Calculated properties

We ran HSE06, intrinsic part, bands filled at 300 K on D024 Pt3Zr in No. 194 and found that its intrinsic spin Hall conductivity calculated with HSE06 is 52 ħ/e S/cm.
We ran r2SCAN+DMFT at 600 K on Ruddlesden–Popper V2Sr3O7 in No. 139 (double counting: following, bands: r2scan, kelvin: 600) (remark: with mostly assumed scattering) and found that its electronic contribution to the thermal conductivity of the paramagnetic phase at 600 K (DMFT) is 7.0 W m⁻¹ K⁻¹.
We ran DFT (r2SCAN) on Y3CN in C2/m (remark: the magnetic order is undecided) and found that its net magnetic moment μ is 0.04 μB/atom.
As measured, MgS (Fm-3m) has a bulk modulus of 78.9 GPa (powder, high-pressure equation of state). When rock-salt magnesium monosulfide is calculated with DFT (r2SCAN), the incompressibility is 80 GPa.
We ran DFT (r2SCAN) on the (12-31) surface of Ta13TiC7 in No. 143 and found that its surface energy γ is 2.67 J/m^2.
We ran r2SCAN, an upper bound on Sb2O3 in P212121 and found that its ferroelectric double-well depth is 0.0 meV/atom and its polarisation switching energy barrier Eb is 0.0 meV/atom.
When BiGaO3 in Pc is calculated with DFT (r2SCAN), the static dielectric constant ε0 is 33.1.
We ran hybrid DFT (HSE06) on WCrYO6 in No. 149 and found that its computed minimum vertical gap between the valence and conduction bands is 3.93 eV and its computed fundamental gap including spin–orbit effects is 3.74 eV.
We ran hybrid DFT (HSE06) on SnAl2Ga2O8 in No. 12 (temperature: 300) and found that its largest principal value of the lattice thermal conductivity tensor at 300 K (HSE06, phonon BTE) is 27.18 W m⁻¹ K⁻¹, its direction-averaged LTC in the isotopically pure limit at 300 K (phonon BTE at the HSE06 level) is 18.60 W m⁻¹ K⁻¹, its proportion of heat-carrying phonon scattering due to 4-phonon interactions at 300 K (Peierls-Boltzmann equation, HSE06 hybrid functional) is 4.0 %, its cutoff MFP giving half of the total lattice thermal conductivity at 300 K by the BTE with the HSE06 hybrid functional is 61.2 nm, its κL along a at 300 K (HSE06, BTE) is 12.09 W m⁻¹ K⁻¹ and its κph,b (300 K, HSE06 BTE) is 27.18 W m⁻¹ K⁻¹.
We ran r2SCAN+rVV10 on PrNaS2 in No. 123 (remark: 4f levels left out) and found that its computed Kane parameter Ep for the transition across the lowest direct bandgap is 0.00 eV.
When AlBiSe2 in No. 166 is calculated with r2SCAN+rVV10, the plasma frequency ωp along b is 5.60 eV, the c-axis plasma energy ħω_p is 0.71 eV and the largest principal plasma frequency is 5.60 eV.
When Bi2O5 in No. 15 is calculated with r2SCAN+rVV10, the computed Eg is 0.00 eV.